Ba2B5O9Cl (Pnn2): theory against experiment

Band gap: measured: 6.56 eV (optical gap, powder, 300 K, UV-vis-NIR diffuse reflectance) | calculated: DFT (r2SCAN) 5.86 eV; hybrid DFT (HSE06) 6.97 eV
Volume: measured: 13.24 Å³/atom (293 K, diffraction) | calculated: DFT (r2SCAN) 13.31 Å³/atom